DFT results

PBE+D3(BJ) run on TaMo2S5Se (space group Cm), sheet, 1 layer finished: density of states within about 0.2 eV of the Fermi energy = 0.372 states/eV per atom
r2SCAN meta-GGA run on Zr₂AlN MAX phase, point defect Hᵢ⁰, 32-atom host supercell, chemical potentials taken from the elemental phases (remark: doubtful: it includes the strain energy of another functional's geometry) finished: E_form = -0.14 eV
optB88-vdW run on 1T-titanium diselenide (space group P3̄m1), atomically thin sheet, N = 2 layers (remark: doubtful) finished: E_vac − EF = 5.57 eV
PBE+D3(BJ) run on NbWS2Se2 (space group P3m1), neutral W vacancy, 24-atom cell finished: density of states within about 0.4 eV of the Fermi energy = 0.661 states/eV per atom
WC run on hR3-calcium disilicide(112̄0) surface, 5.7 Å thick film (remark: doubtful: it includes the strain energy of another functional's geometry) finished: specific surface energy = 1.07 J/m2
DFT (PBE) run on sodium lanthanum oxide(110) surface (space group I4₁/amd), 8.5 Å thick film finished: specific surface energy = 1.15 J/m2
DFT (PBE) run on indium nitride(112̄0) surface, 7.1 Å thick film finished: E_vac − E_VBM = 5.35 eV
DFT-LDA run on beta-gallium oxide(100) surface, 6.0 Å thick film finished: CBM depth below vacuum = 5.13 eV; vs observed: electron affinity 4 eV (single crystal, (100) face, photoemission spectroscopy)
PBE+D3(BJ) run on ordered In₀.₅Ga₀.₅Se (space group P3m1), atomically thin sheet, 1-layer slab (remark: doubtful) finished: E_vac − E_VBM = 5.84 eV
rSCAN run on LaYO3 (space group P21/m), (010) surface, 7.5 Å film finished: E_vac − E_VBM = 4.42 eV
r2SCAN meta-GGA run on TiFeB₂ (space group Pmn2₁) (remark: not the ground state) finished: density of states within about 0.2 eV of the Fermi energy = 0.342 states/eV per atom, near-EF spin polarization = 20.96 %, largest local spin magnetic moment μ_spin = 2.095 μ_B
PBE+D3(BJ) run on PbCdTe₂ (space group R3m), atomically thin sheet, N = 3 layers finished: cleavage energy = 0.35 J/m2